Experiment gives unstrained KTaO3 (perovskite, Pm-3m) a band gap of 3.6 eV. Within GW (G0W0@PBE), cubic KTaO3 (+1.5% strain applied along the [110] axis) is found to have a calculated bandgap energy of 3.34 eV. Experimentally, Nb3Ir (Pm-3n) has a volume of 16.89 Å³/atom (diffraction). Nb3Ir (Pm-3n) was studied in PET-OMat-S (machine-learned potential), where its V/N equals 17.3 Å³/atom. ReSSe (R3m) was studied in PBE+D3(BJ), where its E_f equals -0.24 eV atom⁻¹. Within PBEsol, HfTi2N3 (P-3m1) ((11-20) plane strained biaxially by -1.6%) is found to have a V/N of 9.8 Å³/atom. Within MACE-MPA-0 (machine-learned potential), ordered SrHf0.5Ti0.5O3 (P4/mmm) (under 5 GPa) is found to have a V/N of 12.9 Å³/atom. Within GFN1-xTB (tight binding), Zr4SSe6Te (P3m1) (+1% biaxial strain in the (0001) plane, other dimensions held) (remark: doubtful: it relaxed to a cell whose proportions differ from the given one's by over 8%) is found to have a calculated bandgap energy of 0.03 eV. Within rev-vdW-DF2, Bi2CoAlO6 (Pmm2) (remark: not the ground state) is found to have an E_f of -1.71 eV atom⁻¹. CdCu (Amm2) was studied in LDA, where its DOS within ~0.2 eV of E_F equals 0.312 states/eV per atom and its mean Fermi velocity ⟨v_F⟩ equals 12.43 10⁵ m/s. Within LDA, rhombohedral Ni3Se2 (R32) (-1.5% biaxial strain in the (0001) plane) is found to have a lowest zone-center optical phonon frequency (negative if imaginary) of 159.8 cm^-1. Measurements on LuAu3Al7 (R-3c) find a volume of 17.52 Å³/atom (diffraction). Within r²SCAN, LuAu3Al7 (R-3c) is found to have a V/N of 17.6 Å³/atom. ZnHgSeTe (Pmm2) was studied in PBEsol+D3, where its V/N equals 28.3 Å³/atom. In the lab, LaZn (Pm-3m) shows a volume of 26.37 Å³/atom (diffraction). Within AM05, CsCl-type LaZn (Pm-3m) is found to have a V/N of 25.1 Å³/atom.